ReNb2B2 in P4/mbm, No. 127 | Ziman's formula (on r2SCAN's electron-phonon coupling, with PBEsol's spin-orbit correction) | rise of the phonon-limited resistivity with temperature at 300 K in r2SCAN, with any correction for spin-orbit coupling 0.422 % per K
Al2Ga4O9 in P-3c1, No. 165 | r2SCAN | formation energy -2.47 eV per atom
NbMoB in Cmcm | r2SCAN | volume 12.9 Å³ per atom
InHfAg2 in Fm-3m, No. 225 | r2SCAN | net magnetic moment 0.00 μB per atom
WSm3O6Cl3 in P63/m, No. 176 | r2SCAN+rVV10 (remark: 4f moments left out) | net magnetic moment 0.00 μB per atom
Zr3ZnN in Cmcm | r2SCAN+rVV10 | ratio of the second-greatest to the greatest of the three principal plasma energies 0.54 | share of sunlight that a flat surface absorbs 47 % | transmittance of daylight through a film 10 nm thick 26 % | plasmonic quality −ε1/ε2 at 633 nm 0.00 | reflectance at 633 nm 55 % | contrast of the reflectance between polarisations at 633 nm 3 points
MoTeSe in P-3m1 | r2SCAN with independent particles and HSE06's gap, at long wavelengths | long-wave birefringence by independent particles 0.751 | long-wave refractive index by independent particles 3.81
Au3Hg7 in Im-3m | r2SCAN | shear modulus 9 GPa | Young's modulus 25 GPa
CuPt-ordered InSb0.5As0.5 | r2SCAN+rVV10, harmonic | root-mean-square displacement of Sb along one axis at 298 K by r2SCAN with dispersion forces 0.1173 Å
Cd2Cu in Fddd, No. 70 | r2SCAN | net magnetic moment 0.00 μB per atom
Ti2CN in P4/mmm | r2SCAN with the coupling to phonons | Sommerfeld coefficient γ in r2SCAN, with any correction for spin-orbit coupling 4.38 mJ/(mol K²)
FeMn3S6 in R-3, No. 148 | r2SCAN+rVV10 | density 3.96 g/cm³ | energy above competing phases 49 meV/atom | cohesive energy 4.18 eV/atom | states at Fermi level 0.35 per eV per atom
Ti2ZrN4 in Pnma, No. 62 | HSE06 | formation energy -1.54 eV per atom
γ-Ge3N4 | r2SCAN | electronic permittivity by r2SCAN 6.31
Ta2Sr4O9 in P-3c1, No. 165, temperature: 300, mass of: Sr, mass: 40.1 | Boltzmann equation in r2SCAN, with Sr's mass set to 40.1 | share of the lattice thermal conductivity that is tunnelling between modes at 300 K by the Boltzmann equation in r2SCAN, with one element's mass changed 25.15 % | share of the heat-carrying phonons' scattering that is by four-phonon collisions at 300 K by the Boltzmann equation in r2SCAN, with one element's mass changed 7.3 % | free path beyond which half of the heat is carried at 300 K by the Boltzmann equation in r2SCAN, with one element's mass changed 9.0 nm | lattice thermal conductivity along a at 300 K by the Boltzmann equation in r2SCAN, with one element's mass changed 2.18 W/(m K) | lattice thermal conductivity along b at 300 K by the Boltzmann equation in r2SCAN, with one element's mass changed 2.18 W/(m K) | lattice thermal conductivity along c at 300 K by the Boltzmann equation in r2SCAN, with one element's mass changed 2.57 W/(m K)
WRb2O4 in C2/m, No. 12 | HSE06 | formation energy -2.19 eV per atom
In5Rh3Y2 in Cmc21, No. 36 | r2SCAN | formation energy -0.66 eV per atom
chalcopyrite SnBeAs2 | HSE06 | volume 22.1 Å³ per atom
luzonite Ga3AlAs4 in P-43m | r2SCAN+rVV10 | net magnetic moment 0.00 μB per atom
FeTaB in P-62m, No. 189 | r2SCAN | spin polarisation of the current, negative for the minority spin -4 % | lowest plasma frequency of any direction 1.79 eV | highest plasma frequency of any direction 3.14 eV | resistivity times mean free path 24.8 10⁻¹⁶ Ω m² | resistivity times mean free path, along the best axis 14.9 10⁻¹⁶ Ω m² | resistivity times mean free path, along the worst axis 37.3 10⁻¹⁶ Ω m²
Ga3SiCN3 in Pm, No. 6 | r2SCAN | calculated least direct gap 0.87 eV
SnZn2GeN4 in Pmn21, No. 31 | r2SCANh, of the electrons alone, at long wavelengths | birefringence 0.065 | refractive index 2.402
Al in Fm-3m, (111) surface | r2SCAN | work function 4.09 eV [measured: work function 4.26 eV ((111) face)]
Sc2SiTe in R-3m, No. 166 | the Boltzmann equation for a metal (r2SCAN, scaled by Ziman's formula, with PBEsol's spin-orbit correction) | phonon-limited resistivity at 77 K by Ziman's formula in r2SCAN, with any correction for spin-orbit coupling 2.37 μΩ cm
MgCu2GeSe4 in I-42m, No. 121 | MPB, on r2SCAN with the gap of HSE06 | least pitch of two waveguides at 1550 nm 1241 nm
Ti4N5 in I4/m, No. 87 | r2SCAN | phonon-limited resistivity at 300 K along the best direction 63.69 μΩ cm
V2In2O7 in C2/m, No. 12 | HSE06 | calculated least direct gap 1.28 eV
GaBeCuSe3 in C2221, No. 20 | r2SCAN | volume 20.2 Å³ per atom
SnCd2SiN4 in Pmn21, No. 31 | HSE06 with spin-orbit coupling, on the junction's k-mesh | calculated band gap of the junction's crystal, with spin-orbit coupling 1.34 eV
tetragonal InTe(110) surface | r2SCAN+rVV10 | ionization potential 4.23 eV
Mg6Se5S in C2/m | HSE06 | calculated least direct gap 2.89 eV
WSb14O24 in P1, No. 1 | HSE06 | volume 19.5 Å³ per atom